PBE+U run on Cs2NaNi3F12 (space group C2/m) finished: largest spin moment on one atom = 1.080 μB
r2SCAN+rVV10 run on ilmenite-type MnGeO3 (space group R-3), (0001) biaxial strain, ε = +2.4% finished: largest spin moment on one atom = 4.509 μB; vs lab value: unstrained MnGeO3 (R-3): ordered moment = 4.6 μB (for Mn, 4.2 K, time-of-flight neutron powder diffraction)
LDA+U run on Ba2Mn2OSe2F2 (space group I4/mmm), ferromagnetic (101) planes stacked antiferromagnetically finished: largest spin moment on one atom = 4.451 μB
DFT-LDA run on MnPSe3 (space group R-3), sheared by +1.5% between the [11-20] and [1-100] axes finished: largest spin moment on one atom = 4.506 μB; vs lab value: MnPSe3 (R-3): ordered moment = 4.67 μB (for Mn, give or take 0.15, at 15 K, by neutron total scattering, on a powder)
DFT (PBE) run on CoZn5O6 (space group P3m1), (0001) biaxial strain, ε = +2% finished: largest spin moment on one atom = 2.664 μB
B3LYP run on K2SrNiN6O12 (space group Fm-3) finished: largest spin moment on one atom = 1.525 μB
PBE+U run on NaCoAlF6 (space group P321) finished: largest spin moment on one atom = 2.820 μB
r2SCAN meta-GGA run on Sr3Co2MoO9 (space group P63/mmc) finished: largest spin moment on one atom = 0.000 μB
HSE06 hybrid DFT run on RbYCr2O6 (space group P4/mmm), ferromagnetic (001) planes stacked antiferromagnetically finished: largest spin moment on one atom = 1.699 μB
PBE+U run on NaCo2SbO4 (space group P4/nmm) finished: largest spin moment on one atom = 2.640 μB
DFT (PBEsol) run on NaNiO2 (space group P21/c), (001) plane strained biaxially by +3%, remaining dimensions unchanged finished: largest spin moment on one atom = 0.703 μB, energy relative to the unstrained cell = 12.96 meV/atom, mean in-plane stress, positive in tension = 7.038 GPa; vs lab value: unstrained NaNiO2 (monoclinic Jahn-Teller distorted layered structure, C2/m): ordered moment = 1 μB (powder, for Ni, neutron diffraction)
PBE+U run on SnZn3Fe8O16 (space group P-4m2) finished: largest spin moment on one atom = 4.290 μB
r2SCAN meta-GGA run on MnCl2 (space group C2/m) finished: largest spin moment on one atom = 4.412 μB
r2SCAN meta-GGA run on Ba2Mn3F10 (space group C2/m) finished: largest spin moment on one atom = 4.610 μB
DFT (PBEsol) run on H2MnO2, sheet, +1% biaxial strain in its plane finished: largest spin moment on one atom = 4.492 μB, energy relative to the unstrained cell = 0.653 meV/atom, mean in-plane stress, positive in tension = 0.736 N/m
HSE06 hybrid DFT run on V3CrO8 (space group Cmmm) finished: largest spin moment on one atom = 2.299 μB
LDA+U run on FeCl3, sheet finished: largest spin moment on one atom = 4.032 μB
PBEsol+U run on MnTe (space group R-3m) finished: largest spin moment on one atom = 4.496 μB; vs lab value: MnTe (NiAs type, P63/mmc): ordered moment = 5 μB (for Mn)
r2SCAN meta-GGA run on Ag4FeO3 (space group Cc) finished: largest spin moment on one atom = 3.660 μB
DFT-LDA run on yavapaiite-type BaMoP2O8, (001) biaxial strain, ε = +1.6% (remark: doubtful: differences from other cells or methods may come from unequal k-meshes, smearings or other settings) finished: largest spin moment on one atom = 1.012 μB; vs lab value: unstrained BaMoP2O8 (monoclinic yavapaiite-type, C2/m): ordered moment = 1.42 μB (for Mo, 1.5 K, neutron powder diffraction)
PBE+U run on Na2CdVF7 (space group Imma) finished: largest spin moment on one atom = 1.890 μB
r2SCAN meta-GGA run on TlCoTiO4 (space group Pnma) finished: largest spin moment on one atom = 2.750 μB
HSE03 run on CdMnBi2 (space group P4/nmm) finished: largest spin moment on one atom = 4.209 μB
PBEsol0 run on CdMnTe2 (space group Cm) finished: largest spin moment on one atom = 4.424 μB